First-principles data

Formula, Space group, System, Method, Remark, Result, experimental value
ScCu3Ga2, "P6_3/mmc, No. 194", -, r2SCAN meta-GGA, -, bulk modulus 118 GPa, -
Ge3As2Se6, "R-3m, No. 166", -, vdW-DF-cx, -, net magnetic moment 0.00 μB/atom, -
CuVAs2S6, "P1, No. 1", -, r²SCAN+rVV10, -, volume 20.3 Å³/atom, -
magnetoplumbite-type SrFe12O19, -, -, r²SCANh, the magnetic order is undecided, largest atomic moment 3.95 μB; magnetisation 0.68 T; lead of parallel spins over the best other order -258 meV per magnetic atom, saturation magnetisation 0.465 T (hexagonal)
La2Ni2Ge, Immm, "(001) surface, no spin", r2SCAN meta-GGA, -, work function 1.98 eV, -
NaAlTe2, "I4/mcm, No. 140", element: Na, "r²SCAN+rVV10, harmonic", -, "lowest optical phonon at Γ (negative if imaginary) by r2SCAN 62 cm⁻¹; highest phonon at Γ without the LO shift by r2SCAN 346 cm⁻¹; lowest phonon among the waves that double the cell (negative if imaginary) by r2SCAN 30 cm⁻¹; most imaginary phonon (negative, or 0 if there is none) by r2SCAN 0 cm⁻¹; top of the phonon spectrum by r2SCAN 369 cm⁻¹; mean phonon frequency by r2SCAN 140 cm⁻¹", -
MnCo5Ga4, "R-3m, No. 166", -, r2SCAN meta-GGA, -, bulk modulus 181 GPa, -
double perovskite Ba2MnWO6, -, -, r2SCAN meta-GGA, -, shear modulus 67 GPa; Young's modulus 172 GPa, -
Mg3FeO4, "I4/mcm, No. 140", -, r²SCAN+U, -, bulk modulus 169 GPa, "Mg0.75Fe0.25O (alloy, Fm-3m): bulk modulus 160 GPa (300 K, spin-crossover EOS refit)"
PaZn3, "P6_3/mmc, No. 194", -, r2SCAN meta-GGA, -, volume 18.3 Å³/atom, -
Ti3TlC2, P63/mmc, -, r2SCAN meta-GGA, -, net magnetic moment 0.00 μB/atom, -
Ba4P2O, "I4/mmm, No. 139", -, HSE06 hybrid DFT, -, computed band gap 1.30 eV, -
CrP4, "C2/c, No. 15", -, r2SCAN meta-GGA, -, volume 15.5 Å³/atom, -
CoRuGa, "P6_3/mmc, No. 194", -, OFR2, -, formation energy 0.03 eV/atom, -
LiCa2, "P4/nmm, No. 129", -, r2SCAN meta-GGA, -, formation energy 0.01 eV/atom, -
zinc blende BP, "F-43m, No. 216", -, HSE06 hybrid DFT, -, computed band gap 1.95 eV, "band gap 2.2 eV (powder, optical spectroscopy)"
Zr8Bi, "I4/mmm, No. 139", -, r2SCAN meta-GGA, the crystal is unstable, energy given off on taking up H2 2.10 eV per molecule, -
Cd2ZnSe3, "Imm2, No. 44", -, HSE06 hybrid DFT, -, computed least direct gap 1.71 eV; computed band gap with spin-orbit coupling 1.59 eV, "Cd2ZnSe3 (alloy, P63mc): band gap 1.99 eV (295 K, photoluminescence)"
CaZn2P2, "P-3m1, No. 164", -, LAK, -, formation energy -0.85 eV/atom, -
Li2S, "P6_3/mmc, No. 194", -, r2SCAN meta-GGA, -, net magnetic moment 0.00 μB/atom, -
CoCrO4, "Cmcm, No. 63", "double counting: following, bands: pbesol, kelvin: 600", PBEsol+DMFT at 600 K with no U on the anions, -, "magnetic ions' share of the states at the poorer edge of the gap by DMFT, taken as 0 if there is no gap or a wide band sets it 15 %", -
CaCrF6, "R-3, No. 148", -, r²SCAN+U, the magnetic order is undecided, net magnetic moment 0.25 μB/atom, -
Ba2CoO4, "Pnma, No. 62", -, HSE06 hybrid DFT, -, computed band gap 3.19 eV, -
NiCrO4, "Cmcm, No. 63", -, PBEsol+DMFT at 600 K, -, "magnetic ions' share of the states at the poorer edge of the gap by DMFT, taken as 0 if there is no gap or a wide band sets it 6 %", -
chalcopyrite BeSiAs2, I-42d, -, AFQMC on cohesion (against r²SCAN), -, correction by AFQMC to the cohesive energy 0.00 eV per atom, -
Fe5B2, "Cmmm, No. 65", -, r2SCAN meta-GGA, -, computed band gap 0.00 eV, -
YF3, Pm-3m, -, HSE06 hybrid DFT, -, computed least direct gap 9.70 eV, -
SbAsSe3, "Pnma, No. 62", -, HSE06 hybrid DFT, -, computed band gap 0.92 eV, -
ZrGeO3, "R-3, No. 148", -, "a photovoltaic cell's simulation (drift-diffusion, with HSE06's gap and AMSET on r²SCAN's bands)", -, cell efficiency under the lamp 0 %, -
BaCo2(AsO4)2, "R-3, No. 148", -, r2SCAN meta-GGA, the magnetic order is undecided, net magnetic moment 0.46 μB/atom, -
Y3AlN2, P63/mmc, -, r2SCAN meta-GGA, -, volume 18.4 Å³/atom, -
ilmenite-type CuVO3, "R-3, No. 148", -, r2SCAN meta-GGA, -, computed band gap 0.71 eV, -